Computed values

With DFT-r2SCAN, we obtain for ScAuGe (No. 186) a volume of 18.7 Å³/atom. As measured, it has a volume of 18.34 Å³/atom (diffraction).
With r²SCAN+U, we obtain for V2Si4O13 (No. 5) a volume of 15.5 Å³/atom.
Calculations on tetragonal Rh2MnSb with DFT-r2SCAN yield a volume of 15.3 Å³/atom.
With DFT-r2SCAN, we obtain for YZr2N3 (P-3m1) a volume of 12.8 Å³/atom.
With DFT-PBEsol, we obtain for RbMg6(BF4)F12 (No. 12) a volume of 13.6 Å³/atom.
With DFT-r2SCAN, we obtain for YRhMoO6 (Pna21) a volume of 11.7 Å³/atom.
With DFT-r2SCAN, we obtain for La2FeIr2 (No. 15) a volume of 21.9 Å³/atom.
With r²SCAN+rVV10, we obtain for Sr2RhCu (No. 160) a volume of 30.6 Å³/atom.
With DFT-PBEsol, we obtain for orthorhombic antiperovskite Ba3GeO a volume of 29.8 Å³/atom.
With DFT-r2SCAN, we obtain for KScZr2O2N2 (R3m) a volume of 12.9 Å³/atom.
With DFT-r2SCAN, we obtain for Be8B2Cl5F17 (No. 6) a volume of 17.2 Å³/atom.
With DFT-r2SCAN, we obtain for NiV2O4 (Imma) a volume of 10.4 Å³/atom.
With r²SCAN+U, we obtain for La3NiAlO7 (No. 173) a volume of 13.8 Å³/atom.
With DFT-r2SCAN, we obtain for Pd5Ag4Al (No. 65) a volume of 15.7 Å³/atom.
Calculations on K2CuAs (No. 63) with r²SCAN+rVV10 yield a volume of 27.0 Å³/atom.
With DFT-HSE06, we obtain for AgBi2TaO4(TeO3)2 (No. 2) a volume of 14.9 Å³/atom.
With r²SCAN+rVV10, we obtain for Gd3NTe3 (P21/c) a volume of 28.7 Å³/atom.
Calculations on Li2SrO2 (P-3m1) with DFT-HSE06 yield a volume of 11.9 Å³/atom.
With r²SCAN+rVV10, we obtain for Cs6CdCl8 (No. 225) a volume of 41.6 Å³/atom.
With r²SCAN+U, we obtain for gallium vanadate (No. 2) a volume of 12.5 Å³/atom.
With DFT-HSE06, we obtain for (NH4)6K3Mg7Ru2F27 (No. 147) a volume of 8.8 Å³/atom.
With DFT-r2SCAN, we obtain for LiScTe2 (Fd-3m) a volume of 26.1 Å³/atom.
With r²SCAN+U, we obtain for hulsite (Fe3O2(BO3)) a volume of 10.0 Å³/atom. Measurements on it find a volume of 9.95 Å³/atom (diffraction).
With PBE0, we obtain for Y3ScO6 (No. 148) a volume of 14.0 Å³/atom.
Calculations on TbSbTe (No. 129) with r²SCAN+rVV10 yield a volume of 28.0 Å³/atom.
Calculations on SrPtTe (P213) with r²SCAN+rVV10 yield a volume of 27.6 Å³/atom.
With DFT-r2SCAN, we obtain for Cs2Sr2TiTa2O10 (No. 42) a volume of 15.0 Å³/atom.
With DFT-r2SCAN, we obtain for RhPtGe (No. 216) a volume of 15.9 Å³/atom.
Calculations on Nb4S (P4/nmm) with r²SCAN+D4 yield a volume of 17.5 Å³/atom.
With DFT-r2SCAN, we obtain for Ca7Mn16BeAs16 (No. 8) a volume of 21.4 Å³/atom.
Calculations on AuGaO2 (R-3m) with DFT-HSE06 yield a volume of 12.0 Å³/atom.
Calculations on Na4TeO5 (P-1) with DFT-r2SCAN yield a volume of 12.1 Å³/atom. Experiment gives Na4TeO5 (P-1) a volume of 11.88 Å³/atom (diffraction).